Simulation summary

PET-MAD-S 1.6 (machine-learned potential) run on Cr₃Si (Pm3̄n, #223), gallium substituting for silicon, on 1 of 8 sublattice sites finished: substitution energy E_sub = 1.16 eV
PBE run on WIrRu₂O₈ (P2/m, #10) finished: V/N = 11.0 Å³/atom
PBE run on MgLiBi (F4̄3m, #216) finished: lattice constant a = 6.557 Å, density = 5.659 g/cm3; vs experiment: a = 6.75 Å (295 K, powder X-ray diffraction)
LDA run on SnGeSe₄ (C2/m, #12), 2D sheet, 3L finished: cleavage energy = 0.31 J/m2
PBEsol run on CaC2-type LuC₂ finished: V/N = 12.3 Å³/atom
PBE run on SnGe₃ (R3m, #160), (112̄0) slab, film thickness: 6.4 Å, termination: H finished: electron affinity χ = 3.75 eV
r2SCAN run on marcasite-type RuSb2 (Pnnm), Cu substituting for Ru, under -2.4% of biaxial strain in the (001) plane, 1 in 8 finished: calculated electronic gap between occupied and empty levels = 0.000 eV
SevenNet-l3i5 (machine-learned potential) run on Pt₃S₂Se₄ (P3m1, #156), chlorine substituting for sulfur (site 1 of 2), on 1 of 8 sublattice sites (remark: doubtful: it includes the strain energy of another functional's geometry) finished: substitution energy E_sub = 0.04 eV
r2SCAN run on Sn₂GeSi₅ (R3m, #160), bismuth substituting for silicon (next to 4 Si), on 1 of 20 sublattice sites finished: N(E) within ~0.4 eV of E_F = 0.127 states/eV per atom
PBEsol+D3(BJ) run on Zn₂SSe (P3m1, #156), (112̄0) slab, slab thickness = 5.9 Å finished: calculated direct band gap = 2.351 eV
PBEsol run on HfTa2Nb2C5 (Cm), (010) surface, 4.5 Å film finished: surface energy γ = 1.97 J/m2
PBE0@PBE run on cotunnite SrF₂, (001) slab, slab thickness = 14.8 Å finished: ionisation energy = 9.39 eV; vs experiment: SrF2 (Fm-3m): ionisation energy = 10.96 eV (printed as work function, counted from valence band top)
PBE+rVV10L+U run on Mo₃WO₁₂ (P1, #1) finished: V/N = 13.4 Å³/atom
PET-OMAD-S (machine-learned potential) run on WSiGe (Cmmm), (010) surface, 4.0 Å film finished: surface energy γ = 1.98 J/m2
PBE run on L11 PtCo (R3̄m, #166), (112̄0) slab, slab thickness = 5.4 Å finished: surface energy γ = 1.94 J/m2
r2SCAN run on InGaAlAsSb₂ (C222, #21) finished: V/N = 23.3 Å³/atom
revPBE run on Hf₃TiN₂ (Amm2, #38), (010) slab, slab thickness = 15.0 Å (remark: doubtful: it includes the strain energy of another functional's geometry) finished: surface energy γ = 2.33 J/m2
HSE06 run on Ge₂SSe, neutral selenium-site vacancy in a sheet, 32-atom host supercell finished: calculated widest band gap in the vicinity of the Fermi level = 1.519 eV, calculated electronic gap between occupied and empty levels = 1.519 eV
WC run on TiSi (Cmmm, #65), (010) slab, slab thickness = 6.2 Å (remark: doubtful: it includes the strain energy of another functional's geometry) finished: surface energy γ = 1.30 J/m2
PBE run on Ti₂MoSi₆ (C222, #21), iron substituting for molybdenum, on 1 of 4 sublattice sites (remark: doubtful) finished: total spin moment per cell = 0.112 Bohr magnetons, highest spin magnetic moment among all atomic sites = 0.101 Bohr magnetons
PBEsol run on ZrN, (101̄0) slab, about 8 Å thick, with tantalum in place of the outermost zirconium (remark: doubtful) finished: N(E) within ~0.2 eV of E_F = 0.332 states/eV per atom
r²SCAN+rVV10 run on SnSb₂Te₄ (R3̄m, #166), 2D sheet, 2L finished: cleavage energy = 0.31 J/m2
SCAN run on CaMg2Bi2 (P-3m1), (0001) surface, 22.8 Å film finished: electron affinity χ = 3.01 eV
PBE+D3(BJ) run on Ga₂TeSe (P6₃mc, #186) finished: lowest zone-center optical phonon frequency (negative if imaginary) = 18.45 cm-1